DFT results

PBEsol predicts that the (110) surface of FeRu in P4/mmm (5.4 Å film) (remark: doubtful) has a surface energy of 3.53 J/m2.

As measured, bulk CsBr (CsCl type, Pm-3m) has a band gap of 7.3 eV (mostly low-temperature values). HSE06@PBE gives the B2 CsBr(110) surface (t_film = 9.0 Å) a theoretical band gap of 4.95 eV.

HSE06@PBE predicts that a two-dimensional crystal of ZrHfS4 in C2/m (2L) has a theoretical smallest direct gap of 2.136 eV.

Measurements on Mo (Im-3m) find a mean surface energy of 2.6 J/m². PBE predicts that the body-centered cubic Mo(110) surface (t_film = 8.9 Å) has a surface energy of 2.87 J/m2.

r²SCAN gives Nb2CP MAX phase a density of states within about 0.4 eV of the Fermi level of 0.329 states/eV per atom.

Experimentally, Sn3AlZr5 (P63/mcm) has a volume of 21.16 Å³/atom (diffraction). r²SCAN gives Sn3AlZr5 in P6_3/mcm a volume of 21.5 Å³/atom.

PBE predicts that the Nb2CN(11-20) surface in P3m1 (t_film = 9.8 Å) (remark: doubtful: it includes the strain energy of another functional's geometry) has a surface energy of 1.47 J/m2.

When TaLiO3 (R3c) is measured, a = 5.143 Å (298 K). PBEsol gives ferroelectric TaLiO3 a lattice constant a of 5.144 Å and a lattice constant c of 13.78 Å.

HSE06+D3(BJ) gives In2H2ClF3 in Fmmm a theoretical band gap of 1.39 eV.

In experiments on SiC (phase not stated), the ionisation energy is 6.46 eV (p-type; sum of electron affinity and band gap). HSE03 predicts that the SiC(11-20) surface in P-6m2 (t_film = 7.7 Å) has an ionization energy of 5.57 eV.

PBEsol predicts that a neutral Cu-on-Te antisite in CuBiOTe in P4/nmm (32-atom cell, from the pure elements) has a formation energy of 2.44 eV.

SevenNet-l3i5 (machine-learned potential) predicts that B6AsP2Sb3 in P31m has a longitudinal speed of sound in a polycrystal of 6.754 km/s, a transverse speed of sound in a polycrystal of 3.779 km/s and an elastic Debye temperature of 508.7 K.

PBEsol predicts that TiSi3C4 in R3m has a theoretical widest gap near the Fermi level of 1.143 eV and a theoretical gap between filled and empty levels of 1.143 eV.

HSE06@PBE predicts that B4N3P in R-3m has a theoretical band gap of 3.65 eV.

PBE+D3(BJ) gives GaInSe2 in R3m a lowest optical phonon at the zone centre (negative if imaginary) of 44.22 cm⁻¹.

PBE gives a neutral Ta vacancy in TiSiTaC3 in Imm2 (cell size N_atoms = 30) a mean outward shift of the defect site's first shell of neighbours of 0.152 Å and a largest shift of a host atom of 0.175 Å.

revPBE+D3(BJ) predicts that Cd3Zn2S3Se2 in Cm (remark: doubtful: it includes the strain energy of another functional's geometry) has a formation energy of -0.69 eV/atom.

RPBE gives a neutral Hf-on-Ti antisite defect in Ti2ZrHf2N5 in C2/m (30-atom supercell, referenced to the pure elements) (remark: doubtful: it includes the strain energy of another functional's geometry) a formation energy of 0.24 eV.

r2SCAN+D3(BJ) predicts that a neutral Br vacancy (next to 1 Ge) in Cs2Ge2Br3I3 in Cm (30-atom cell, from the pure elements) (remark: doubtful: it includes the strain energy of another functional's geometry) has a formation energy of 3.32 eV.

PBEsol predicts that a neutral B interstitial in Rh5PtB6 in R32 (24-atom cell, from the pure elements) (remark: doubtful) has a formation energy of 2.82 eV.

PBE predicts that a neutral Nb vacancy in SnNbS2 in P6_3/mmc (cell size N_atoms = 32) has a density of states within about 0.4 eV of the Fermi level of 0.458 states/eV per atom.

PET-OMat-S (machine-learned potential) predicts that the VHfO4(010) surface in Cmmm (t_film = 6.6 Å) has a surface energy of 0.67 J/m2.

SevenNet-l3i5+D3(BJ) (machine-learned potential) predicts that S substituting for Br in AgNaBr2 in R-3m (1 in 14) has a substitution energy of 1.66 eV.

PBE gives a sheet of Sn2Ge2P2IBr (remark: doubtful) an electron affinity of 4.26 eV.